Calculated properties

* RbNiO₂ [Pna2₁, orthorhombic]: r2SCANh calculated E_gap 2.44 eV
* RbSrBi [P4/nmm, tetragonal]: HSE calculated E_gap 1.26 eV
* Ba₂BiNiO₆ [R3̄m, rhombohedral]: r2SCAN+U calculated E_gap 1.45 eV
* NaCuV2O6 [R-3]: the RPA on the volume (on PBEsol's orbitals) V_0 (RPA) 10.57 Å3/atom
* CH₃I [Pnma, orthorhombic]: r2SCAN+rVV10 net magnetic moment μ 0.00 μB/atom
* SrSiN₂ [P2₁/c, monoclinic]: PBE0 DFT-PBE0 energy gap E_g 4.80 eV [observed: band gap = 4.2 eV (powder, diffuse reflectance)]
* chalcopyrite CuAlS₂ [I4̄2d, tetragonal]: DD-r2SCANH with spin-orbit coupling calculated E_gap 3.44 eV [observed: band gap = 3.45 eV]
* Ti3Co7B2 [R-3m]: GGA-PBE maximum on-site magnetic moment 0.95 μB, μ_0M_s 0.00 T, Fermi-level spin polarization magnitude 0.0 %, lowest energy among non-FM spin configurations, referenced to FM -19 meV per magnetic atom
* LiFe₃O₆ [R3, rhombohedral]: r²SCAN formation energy per atom -1.60 eV/atom
* Hg₂O [C222₁, orthorhombic]: r2SCAN+rVV10 atomic volume 19.1 Å3/atom
* pyrite IrSe₂: GGA-PBE atomic volume 18.8 Å3/atom [observed: IrSe2 (Pnma): volume = 19.35 Å³/atom (diffraction)]
* MgCoFeO4 [Imma]: r2SCAN+U atomic volume 10.3 Å3/atom
* Fe2BrF5 [Imm2]: the learned potential PET-OMATPES, at its own relaxed structure and not DFT's V_0 (MLIP-relaxed structure) 14.65 Å3/atom, MLIP formation energy (MLIP-relaxed structures) -2.169 eV/atom, formation energy with respect to competing phases, with relaxations and energies from the same ML interatomic potential 81 meV atom⁻¹
* Gd₂NiSb₂ [P6₃mc, hexagonal]: r²SCAN rigidity modulus 41 GPa, elastic modulus 104 GPa
* ordered Ba₀.₅Sr₀.₅At₂ [Pm, monoclinic]: r2SCAN+rVV10 atomic volume 48.0 Å3/atom
* Y3Cu2BeAl3 [P-62m]: r²SCAN atomic volume 18.8 Å3/atom
* Sm2Mg3In [R-3m]: r²SCAN (remark: 4f moments left out) net magnetic moment μ 0.00 μB/atom
* K3AlV2O8 [P-3m1]: r²SCAN atomic volume 14.0 Å3/atom
* Cs3Au3SbAs [R3m]: r²SCAN formation energy per atom -0.60 eV/atom
* LiInSiTe₄ [I4̄, tetragonal]: HSE calculated minimum direct band gap 2.22 eV
* LiMnCl₃ [R3c, rhombohedral]: r²SCAN atomic volume 20.2 Å3/atom
* Rb₂GeCl₄ [I4/mmm, tetragonal]: HSE calculated E_gap 2.12 eV
* K₃ZnP₂H [Cm, monoclinic]: r²SCAN formation energy per atom -0.44 eV/atom
* Na₆Pt₃H₁₀ [Fmmm, orthorhombic], start: r²SCAN: G0W0 from r2SCAN smallest direct energy gap from single-shot GW with r²SCAN orbitals and eigenvalues 1.71 eV, energy difference between the lowest direct and fundamental quasiparticle gaps (G₀W₀, r²SCAN starting point) 0.00 eV